Simulation summary

B2 cobalt monoaluminide (Pm-3m) was studied in DFT (PBE), where its N(E) within ~0.2 eV of E_F equals 0.422 states/eV per atom and its Fermi velocity averaged over the Fermi surface equals 3.152 10⁵ m/s.

A sheet of tungsten(IV) selenide was studied in PBEsol+SOC, where its computed E_g equals 1.24 eV.

Within LAK, Pb₂SSe (Pmmm) is found to have a computed E_g of 1.10 eV. Experimentally, PbS0.5Se0.5 (alloy, Fm-3m) has a band gap of 0.33 eV (300 K).

Within DFT (PBEsol), B2 RuAl (Pm-3m) is found to have a N(E) within ~0.2 eV of E_F of 0.778 states/eV per atom, a Fermi velocity averaged over the Fermi surface of 5.691 10⁵ m/s, an arithmetic mean of the Voigt and Reuss shear moduli of 115.0 GPa, a Young's modulus (Voigt–Reuss–Hill average) of 293.2 GPa, a C11 of 332.6 GPa and a C12 of 158.7 GPa. In experiments on it, the shear modulus is 106 GPa (polycrystal, experimental column of Table 8) and the Young's modulus is 271 GPa (polycrystal, experimental column of Table 8).

Within DFT (PBE), CoNiRh₄S₈ (F-43m) is found to have an average volume per atom of 16.3 A^3/atom.

Within PBE0@PBE, S₃Se₄TeW₄ (Cm) (uniaxial strain ε = -1.6% along [010]) is found to have a computed direct gap E_g,dir of 2.439 eV.

Within PBE+D3(BJ), AlI₂Pd₄Ti (Imm2) (-1.2% equibiaxial strain in (001)) is found to have an average volume per atom of 19.9 A^3/atom.

Within LDA+SOC, a sheet of tantalum disulphide (ε_biax = +1% in plane) is found to have a N(E) within ~0.2 eV of E_F of 0.721 states/eV per atom.

Within DFT (PBE), MgO₇Zn₆ (C2/m) is found to have an E_form of -1.47 eV per atom.

Within rSCAN, Na2BaMgP2O8 (P-3) is found to have a computed direct gap E_g,dir of 6.017 eV.

ScGaAl2O6 (R3) (+3% biaxial strain in the (0001) plane) was studied in HSEsol, where its computed direct gap E_g,dir equals 5.175 eV.

Within SevenNet-l3i5 (machine-learned potential), GeMg₄O₈Si (P3m1) (+2.25% biaxial strain parallel to (10-10), zero out-of-plane strain) is found to have an elastic strain energy of 9.859 meV per atom and a mean biaxial stress (tension positive) of 5.984 GPa.